Task: estimate the DFT-PBE result for K2BaSi4 in No. 46 (-0.75% biaxial strain in the (001) plane).
Answer: unit-cell parameter a 9.960 Å, unit cell dimension b 19.05 Å, lattice parameter c 9.038 Å, density 2.539 g/cm³, average distance from each atom to its closest neighbor 2.800 Å and smallest first-neighbour distance of silicon 2.403 Å

Task: estimate the DFT-PBE result for Er2Ni2In in No. 127.
Answer: unit-cell parameter a 7.338 Å and lattice parameter c 3.612 Å

Task: estimate the DFT-PBE result for TiMo2Co2Si3 in Cmcm (at 2 GPa).
Answer: unit-cell parameter a 3.501 Å, unit cell dimension b 9.924 Å, lattice parameter c 12.13 Å, density 6.966 g/cm³, average distance from each atom to its closest neighbor 2.342 Å and smallest first-neighbour distance of molybdenum 2.550 Å

Task: estimate the DFT-PBEsol result for SnSi4C5 in No. 82 (at 6 GPa).
Answer: unit-cell parameter a 7.015 Å, lattice parameter c 4.453 Å, density 4.412 g/cm³, average distance from each atom to its closest neighbor 1.896 Å, smallest first-neighbour distance of silicon 1.867 Å and first-shell Si bond distance (max.) 1.900 Å

Task: estimate the DFT-PBEsol result for tetragonal BaNi2As2 in No. 139 (-1.2% uniaxial strain along [110]).
Answer: unit-cell parameter a 4.047 Å, lattice parameter c 11.77 Å, density 6.972 g/cm³, average distance from each atom to its closest neighbor 2.535 Å, smallest first-neighbour distance of nickel 2.330 Å and first-shell Ni bond distance (max.) 2.330 Å
Experiment gives unstrained BaNi2As2 (I4/mmm) a = 4.112, c = 11.54 Å.

Q: What does r²SCAN+D3(BJ) give for WMoP2I2 in No. 26?
A: The unit-cell parameter a is 3.434 Å, the unit cell dimension b is 12.69 Å, the lattice parameter c is 6.182 Å, the density is 7.341 g/cm³, the average distance from each atom to its closest neighbor is 2.523 Å and the smallest first-neighbour distance of phosphorus is 2.418 Å.

Q: What does DFT-PBE give for Mn2FeZnC in P4/mmm (+1.6% uniaxial strain along [001])?
A: The unit-cell parameter a is 3.861 Å, the lattice parameter c is 3.815 Å, the density is 7.099 g/cm³, the average distance from each atom to its closest neighbor is 2.078 Å, the smallest first-neighbour distance of carbon is 1.907 Å and the first-shell C bond distance (max.) is 1.930 Å.

Task: estimate the PBE+D3(BJ) result for TaW2MoSe8 in No. 156 (-2.4% biaxial strain in the (0001) plane).
Answer: unit-cell parameter a 3.238 Å, lattice parameter c 25.66 Å, density 9.099 g/cm³, average distance from each atom to its closest neighbor 2.535 Å, smallest first-neighbour distance of selenium 2.520 Å and first-shell Se bond distance (max.) 2.562 Å

Task: estimate the DFT-PBEsol result for SnGe in No. 119.
Answer: unit-cell parameter a 5.450 Å, lattice parameter c 3.042 Å, density 7.034 g/cm³ and average distance from each atom to its closest neighbor 2.829 Å

Task: estimate the DFT-PBE result for WNbVSi6 in No. 3 (-2.4% uniaxial strain along [001]).
Answer: unit-cell parameter a 4.660 Å, unit cell dimension b 6.520 Å, lattice parameter c 4.577 Å, density 6.769 g/cm³, average distance from each atom to its closest neighbor 2.519 Å and smallest first-neighbour distance of niobium 2.585 Å

Q: What does DFT-PBEsol give for Ti3NbCo8 in No. 115 (-2% uniaxial strain along [110])?
A: The unit-cell parameter a is 4.613 Å, the lattice parameter c is 6.610 Å, the density is 8.360 g/cm³, the average distance from each atom to its closest neighbor is 2.424 Å, the smallest first-neighbour distance of titanium is 2.673 Å and the first-shell Ti bond distance (max.) is 2.857 Å.

Task: estimate the DFT-PBEsol result for hafnium nitride in No. 194 (at 15 GPa).
Answer: unit-cell parameter a 3.070 Å, lattice parameter c 5.296 Å, density 14.79 g/cm³, average distance from each atom to its closest neighbor 2.212 Å, smallest first-neighbour distance of hafnium 2.212 Å and first-shell Hf bond distance (max.) 2.212 Å
In experiments on HfN (Fm-3m) at ambient pressure, the density is 13.7 g/cm³.

Task: estimate the DFT-PBE result for rock salt lead telluride in No. 225.
Answer: unit-cell parameter a 6.569 Å, density 7.845 g/cm³, average distance from each atom to its closest neighbor 3.285 Å, smallest first-neighbour distance of lead 3.285 Å and first-shell Pb bond distance (max.) 3.285 Å
Experimentally, PbTe (Fm-3m) has a = 6.462 Å (298 K) and a density of 8.16 g/cm³ (300 K).

Task: estimate the DFT-PBEsol result for InGa3Al2P2As4 in P1.
Answer: unit-cell parameter a 6.932 Å, unit cell dimension b 6.932 Å, lattice parameter c 6.933 Å, density 4.514 g/cm³ and average distance from each atom to its closest neighbor 2.412 Å

Task: estimate the DFT-r2SCAN result for LuPtSn in P-62m (+1% biaxial strain in the (0001) plane).
Answer: unit-cell parameter a 7.480 Å, lattice parameter c 3.903 Å, density 12.87 g/cm³, average distance from each atom to its closest neighbor 2.852 Å, smallest first-neighbour distance of lutetium 3.001 Å and first-shell Lu bond distance (max.) 3.289 Å
Experiment gives unstrained LuPtSn (Fe2P type, P-62m) a = 7.382, c = 3.902 Å.

Q: What does DFT-r2SCAN give for Nb2CN in No. 123?
A: The unit-cell parameter a is 3.143 Å, the lattice parameter c is 4.448 Å, the density is 8.008 g/cm³, the average distance from each atom to its closest neighbor is 2.222 Å, the smallest first-neighbour distance of nitrogen is 2.222 Å and the first-shell N bond distance (max.) is 2.224 Å.

Q: What does PBE+U give for Mg3FeAlO6 in No. 160?
A: The unit-cell parameter a is 3.230 Å and the lattice parameter c is 40.70 Å.

Task: estimate the DFT-r2SCAN result for Sc2YAlO6 in No. 187.
Answer: unit-cell parameter a 3.471 Å, lattice parameter c 11.81 Å, density 4.066 g/cm³ and average distance from each atom to its closest neighbor 2.019 Å

Task: estimate the DFT-PBEsol result for HfZrSi2O8 in No. 21.
Answer: unit-cell parameter a 5.254 Å, unit cell dimension b 9.837 Å, lattice parameter c 5.254 Å, density 5.551 g/cm³ and average distance from each atom to its closest neighbor 1.831 Å

Q: What does DFT-PBEsol give for Cd4MnSe5 in No. 160 (at 4 GPa)?
A: The unit-cell parameter a is 4.188 Å, the lattice parameter c is 50.83 Å, the density is 5.804 g/cm³, the average distance from each atom to its closest neighbor is 2.542 Å, the smallest first-neighbour distance of manganese is 2.444 Å and the first-shell Mn bond distance (max.) is 2.488 Å.

Task: estimate the DFT-PBEsol result for TaMoC2 in R-3m.
Answer: unit-cell parameter a 3.109 Å, lattice parameter c 15.16 Å, density 11.81 g/cm³ and average distance from each atom to its closest neighbor 2.193 Å

Q: What does DFT-PBEsol give for MnFePdNi5 in No. 123?
A: The unit-cell parameter a is 3.578 Å, the lattice parameter c is 7.083 Å, the density is 9.352 g/cm³, the average distance from each atom to its closest neighbor is 2.497 Å, the smallest first-neighbour distance of manganese is 2.486 Å and the first-shell Mn bond distance (max.) is 2.530 Å.

Task: estimate the DFT-PBE result for Ni2AuIn3 in No. 65.
Answer: unit-cell parameter a 5.655 Å, unit cell dimension b 9.173 Å, lattice parameter c 4.486 Å, density 9.403 g/cm³, average distance from each atom to its closest neighbor 2.695 Å and smallest first-neighbour distance of gold 2.694 Å

Task: estimate the DFT-PBE result for InGaAsSb in Pmm2.
Answer: unit-cell parameter a 4.354 Å, unit cell dimension b 4.385 Å, lattice parameter c 6.230 Å, density 5.322 g/cm³ and average distance from each atom to its closest neighbor 2.625 Å